* tetragonal WRh3 [I4/mmm, #139]: LDA (remark: doubtful: it includes the strain energy of another functional's geometry) structural energy difference relative to the P63/mmc form 51.88 meV atom⁻¹
* cubic NbMn2Ga [Fm-3m, #225]: AM05 formation energy from the elements -0.22 eV per atom
* hexagonal TiMoCo6 [P-6m2, #187], under 4 GPa pressure: PET-OMat-S (machine-learned potential) V/N 11.2 A^3/atom
* hexagonal MnNi6Cd [P-6m2, #187]: r2SCAN theoretical E_gap 0.00 eV
* monoclinic Ti4SnS10 [C2/m, #12]: r²SCAN+D3(BJ) ρ 3.490 g cm⁻³, mean nearest-neighbor separation 2.410 Å, a 12.90 Å, lattice constant b 3.464 Å, lattice parameter c 13.43 Å, β (conventional cell) 91.60 °
* monoclinic CsCN5O2 [Cc, #9]: PBEsol theoretical E_gap 2.77 eV
* famatinite-type Cu3SbSe4, uniaxial strain ε = -1% along [001]: AM05 theoretical E_gap 0.00 eV; vs lab value: Cu3SbSe4 (I-42m): band gap = 0.29 eV (roughly, a direct gap, at room temperature, by diffuse reflectance, on a polycrystal)
* tetragonal Ba2SrFeO6 [I4/m, #87]: PBEsol DOS near E_F (about ±0.2 eV) 0.482 states/eV per atom, spin polarization near E_F -97.12 %, largest on-site spin moment 2.278 Bohr magnetons
* monoclinic ZrSi2GeO8 [Cm, #8]: rSCAN theoretical direct gap E_g,dir 4.814 eV
* tetragonal Ti2RuGe2 [P4/mbm, #127]: PBEsol DOS near E_F (about ±0.2 eV) 0.642 states/eV per atom, G_Hill 92.44 GPa, VRH Young's modulus 235.0 GPa, c11 300.5 GPa, c12 151.9 GPa, c13 115.4 GPa
* monoclinic Zn8AlGa [C2/m, #12], -1.5% isotropic strain within the (001) plane: PBEsol DOS near E_F (about ±0.2 eV) 0.304 states/eV per atom, ⟨σ_∥⟩ (tension positive) -1.069 GPa
* monoclinic HfVSeTe3 [Pm, #6], at the lattice parameters of HfNbSeTe3: r²SCAN+rVV10 DOS near E_F (about ±0.2 eV) 0.363 states/eV per atom, spin polarization near E_F 49.62 %, G_Hill 16.12 GPa, VRH Young's modulus 40.27 GPa, largest on-site spin moment 1.779 Bohr magnetons, Voigt-Reuss-Hill Poisson ratio ν_VRH 0.249
* trigonal InGeP [P3m1, #156]: OFR2 formation energy from the elements 0.01 eV per atom
* monoclinic Lu4Te3S4 [C2/m, #12]: PET-OMat-S (machine-learned potential) formation energy from the elements -1.65 eV per atom
* rhombohedral Cd2Ga2O5 [R3m, #160], applied [0001]–[11-20] shear of +1.8%: r2SCAN mean nearest-neighbor separation 2.037 Å, d_min(O–first shell) 1.898 Å, longest O bond length in the first coordination shell 2.209 Å
* Au2SnSb [P4/mmm]: optB88-vdW bulk modulus B 75 GPa